Computed values

Sb2Te3, sheet, +1% biaxial strain in its plane by r2SCAN → calculated smallest valence-to-conduction band gap at the same k-point 0.974 eV
Ni3PdGeSi3 (space group Pm, No. 6), -1% uniaxial strain along [010] by r2SCAN+rVV10 → mean density of states in a window of roughly ±0.2 eV centred on EF 0.317 states/eV per atom
Co7MnO12 (space group P-1, No. 2) by PBE+U → net magnetization 0.1 μB per atom
GeSi3O8 (space group C2, No. 5) by mBJ → calculated electronic band gap 7.1 eV
Al2PAs (space group R3m), -2.4% biaxial strain in the (0001) plane by LDA → volume 20 A^3/atom
NiCu3 (space group Cmmm), +2.4% biaxial strain in the (100) plane by EAM (force field) → energy relative to the unstrained structure 10.85 meV per atom, half-trace of the in-plane stress tensor (compression negative) 6.162 GPa
Al2BiLaO6 (space group P4_2/mcm, No. 132), -3% biaxial strain in the (001) plane, other dimensions held by r2SCAN → me* 0.45 mₑ
BaSnO2 (space group P4mm) by PBE0@PBE → calculated electronic band gap 1.9 eV
Ni4ZrCe (space group F-43m, No. 216), +1% uniaxial strain along [111] by PBEsol → volume 14 A^3/atom
MoTiTe4 (space group P-6m2, No. 187), -1.2% biaxial strain in the (0001) plane by LDA → volume 24 A^3/atom
vacancy-ordered double perovskite cesium hexachlorohafnate, -1.5% biaxial strain in the (110) plane by PBEsol → calculated smallest valence-to-conduction band gap at the same k-point 4.115 eV [experiment: unstrained Cs2HfCl6 (Fm-3m): optical gap = 5.6 eV (powder, photoluminescence excitation maximum of the intrinsic 375 nm emission)]
PrCd3 (space group R-3m, No. 166), +2% biaxial strain in the (0001) plane by LDA → net magnetization 0.0 μB per atom